| Formula | Symmetry | System | experimental value | Theory | Remark | Result |
|---|---|---|---|---|---|---|
| ordered Cd0.6Mg0.4S | R3m, rhombohedral | - | - | DFT (PBEsol) | - | calculated minimum direct band gap 1.480 eV |
| BaIrRhB2 | I-4m2, tetragonal | - | - | HSE06 hybrid DFT | - | DOS within ~0.2 eV of EF 0.143 states/eV per atom; G_VRH 63.70 GPa; E_VRH 158.8 GPa; C11 294.7 GPa; C12 96.89 GPa; C13 29.07 GPa |
| half-Heusler TiRhSb | F-43m | - | - | WC | - | orientationally averaged effective hole mass (harmonic average) 0.692 m_e |
| Rb2ZrBr5I | I4mm, tetragonal | - | - | DFT (PBEsol) | - | effective mass of electrons 1.27 m_e |
| AsS2 | C2, monoclinic | - | - | r2SCAN+D3(BJ) | without LO-TO splitting | ω_max(Γ) 496 cm-1 |
| calcite CaCO3 | R-3c, rhombohedral | at p = 5 GPa | CaCO3 (R-3c) at ambient pressure: volume 12.26 Å³/atom (diffraction) | DFT-LDA | - | volume 11.1 Å3/atom |
| PtCo2Cu3 | P-6m2, hexagonal | - | - | HSE06 hybrid DFT | without LO-TO splitting | ω_max(Γ) 245 cm-1 |
| NbTaCr | Imma, orthorhombic | - | - | DFT (PBEsol) | - | lowest zone-centre optic mode frequency (negative when imaginary) 95.34 cm-1 |